PBEsol+U+SOC run on MgMnTeSe (Pmm2) finished: largest on-site spin moment = 4.552 Bohr magnetons, maximum absolute site-resolved orbital moment m_orb = 0.008 Bohr magnetons
LDA run on tetragonal AlYSi(110) slab (I4_1md), 5.7 Å thick layer finished: WF = 4.1 eV
PBEsol run on hexagonal Al3Co2RhHf3(10-10) slab (P-62m), 17.8 Å thick layer finished: γ_surf = 2.4 J m⁻²
BEEF-vdW run on hexagonal RhV3Ta2 (P6_3/mmc), Ti substitutional on Ta, substitution level 1/12 (remark: doubtful: it includes the strain energy of another functional's geometry) finished: substitution energy E_sub = 0.1 eV
r2SCAN run on tetragonal Cu3SrO4 (P4/mmm), neutral missing Sr atom, 32-atom supercell finished: near-Fermi-level density of states (DOS, window half-width ≈ 0.4 eV) = 0.344 states/eV per atom, spin polarisation near the Fermi level = 31.33 %, net spin magnetization integrated over the cell = 1.346 Bohr magnetons, largest on-site spin moment = 0.304 Bohr magnetons
r2SCAN+rVV10 run on trigonal Bi2BaO6(10-11) slab (P-31m), 11.1 Å thick layer finished: calculated lowest direct band-gap energy E_dir = 1.630 eV [experiment: bulk Bi2BaO6 (P-31m): band gap 2.6 eV (powder, 295 K, diffuse reflectance)]
PBEsol run on tetragonal GaCoMn (I4mm) finished: near-Fermi-level density of states (DOS, window half-width ≈ 0.2 eV) = 0.990 states/eV per atom, average vF = 2.296 10⁵ m/s, spin polarisation near the Fermi level = -47.79 %, largest on-site spin moment = 2.927 Bohr magnetons
HSEsol run on hexagonal WMnN2 (P6_3/mmc), Sb substitutional on W, substitution level 1/8 (remark: doubtful: the cells may be in different spin or electronic states, so their differences needn't come from the stated change) finished: net spin magnetization integrated over the cell = 27.85 Bohr magnetons, largest on-site spin moment = 3.602 Bohr magnetons